Crystal; Space group; System; Method; Remark; Result; experiment
chalcopyrite MgSiAs2; -; -; Boltzmann equation in r2SCAN; -; "share of the lattice thermal conductivity that is tunnelling between modes at 300 K by the Boltzmann equation in r2SCAN 0.59 %; ratio of the best direction's lattice thermal conductivity to the worst's at 300 K by the Boltzmann equation in r2SCAN 1.01; lattice thermal conductivity in its worst direction at 300 K by the Boltzmann equation in r2SCAN 21.06 W/(m K); mean width of the phonons, as a share of their frequency, in r2SCAN at 300 K 0.5 %; mean lattice thermal conductivity at 300 K by the Boltzmann equation in r2SCAN 21.16 W/(m K)"; -
Cu3Ag; P4/nmm, no. 129; -; r2SCAN, quasi-harmonic to first order; -; "mean linear thermal expansion at 300 K by r2SCAN 17.24 10⁻⁶/K; mean linear thermal expansion from 300 to 1000 K by r2SCAN 17.9 10⁻⁶/K; mean Grüneisen parameter at 300 K by r2SCAN 2.29; thermal pressure coefficient at 300 K by r2SCAN 7.00 MPa/K"; -
double perovskite LiSm2OsO6; -; -; DFT-r2SCAN; -; volume 11.8 Å³/atom; -
Nb3GaN; Cmcm, no. 63; -; Boltzmann equation in r2SCAN; "without scattering by electrons; metallic, and in good metals electrons carry most of the heat; the lattice part leaves out scattering by electrons, so may be too high"; "ratio of the best direction's lattice thermal conductivity to the worst's at 300 K by the Boltzmann equation in r2SCAN 1.71; lattice thermal conductivity in its worst direction at 300 K by the Boltzmann equation in r2SCAN 11.57 W/(m K); mean lattice thermal conductivity in r2SCAN at 300 K 15.8 W/(m K)"; -
wurtzite-kesterite Ag2ZnSiS4; -; gap: HSE06; MPB, on r2SCAN with the gap of HSE06; -; shortest wavelength at which a waveguide's dispersion is anomalous 685 nm; -
cubic spinel ZnGa2O4; -; -; r2SCAN0; -; energy of formation -2.08 eV/atom; -
Sc6CP2; P21/c; -; DFT-r2SCAN; -; bulk modulus 86 GPa; -
Al4Sb3As; P-43m, no. 215; -; r2SCAN with spin-orbit coupling; -; inversion energy by r2SCAN (negative if inverted) 1.13 eV; -
Cd2TeO5; C2/c; -; PBE0; -; energy of formation -1.10 eV/atom; -
In7Te10; R32; -; DFT-r2SCAN; -; lattice thermal conductivity in its best direction at 300 K by the Boltzmann equation in r2SCAN 0.87 W/(m K); -
Ba3Hf2O7; I4/mmm, no. 139; -; DFT-HSE06; -; calculated least direct gap 5.29 eV; -
beta-Ca3Al2N4; -; -; DFT-r2SCAN; -; "shear modulus 76 GPa; Young's modulus 188 GPa"; -
TlICl4; Fddd; (011) surface; DFT-r2SCAN; -; surface energy 0.05 J/m2; -
Zr2CuSb3; P-4m2; compare: mixture; LDA against the same mixture relaxed again; -; energy in LDA above the mixture of its competing phases 68 meV per atom; -
Pr3GaO6; Cmc2_1, no. 36; -; DFT-HSE06; 4f levels left out; calculated least direct gap 5.44 eV; -
Cu2InS3; Cc, no. 9; (010) slab; r2SCAN+rVV10; -; work function 5.70 eV; -
Ca3GeO5; P6_3mc, no. 186; -; DFT-HSE06; -; calculated least direct gap 3.78 eV; -
Hf3MnPt12; P4/mmm; -; DFT-r2SCAN; -; volume 15.8 Å³/atom; -
YTi2Fe9; P4/mbm, no. 127; -; DFT-r2SCAN; -; bulk modulus 133 GPa; -
Zn2VN3; Cmc2_1, no. 36; -; DFT-HSE06; -; calculated band gap 2.35 eV; Zn2VN3 (alloy, P63mc): band gap = 2.15 eV (film, optical transmittance edge)
CaGaGe; P6_3/mmc, no. 194; -; phonons alone in PBEsol, at 300 K; -; mean free path of electrons at 300 K 8.2 nm; -
Pd2Cu5Ga; Pbam; -; DFT-r2SCAN; -; phonon-limited resistivity at 300 K along the best direction in r2SCAN, with any correction for spin-orbit coupling 5.94 μΩ cm; -
hcp Li; -; -; DFT-r2SCAN; -; "spin polarisation of the current, negative for the minority spin 0.00 %; lowest plasma frequency of any direction 6.63 eV; highest plasma frequency of any direction 6.68 eV; resistivity times mean free path 10.1 10⁻¹⁶ Ω m²; resistivity times mean free path, along the best axis 10.0 10⁻¹⁶ Ω m²; resistivity times mean free path, along the worst axis 10.3 10⁻¹⁶ Ω m²"; -
Mg2Sc3CrS8; R-3m, no. 166; temperature: 300; DFT-PBEsol; -; "share of the heat-carrying phonons' scattering that is by four-phonon collisions at 300 K by the Boltzmann equation in PBEsol 8.8 %; free path beyond which half of the heat is carried at 300 K by the Boltzmann equation in PBEsol 99.3 nm"; -